Calculated properties

PBEsol+D3 predicts that Rb4HCl3 in P4/mmm (-1.5% biaxial strain in the (100) plane) has a V/N of 33.1 Å³/atom.
PBE gives ScFe3Pt3P4 in Amm2 (spins alternating (001) planes) a V/N of 13.5 Å³/atom.
PBE gives AgAl in R-3m a V/N of 17.0 Å³/atom.
PBEsol predicts that PtLi2H4 in I4/mmm has a V/N of 9.1 Å³/atom.
PET-MAD-S 1.6 (machine-learned potential) predicts that Cu3SbSe4 in R3m has a V/N of 22.6 Å³/atom. As measured, Cu3SbSe4 (I-42m) has a volume of 22.59 Å³/atom (diffraction).
PET-MAD-S 1.6 (machine-learned potential) gives alpha-Ga4GeO8 in C2/m (at 12 GPa) a V/N of 10.0 Å³/atom. In experiments on Ga4GeO8 (C2/m) at ambient pressure, the volume is 10.84 Å³/atom (diffraction).
PBE predicts that Ti5HfN6 in P-1 (remark: doubtful: it relaxed to a cell whose proportions differ from the given one's by over 8%) has a V/N of 10.0 Å³/atom.
PET-OMat-S (machine-learned potential) gives AlLaSi in I41md (+1% biaxial strain in the (001) plane) a V/N of 23.2 Å³/atom.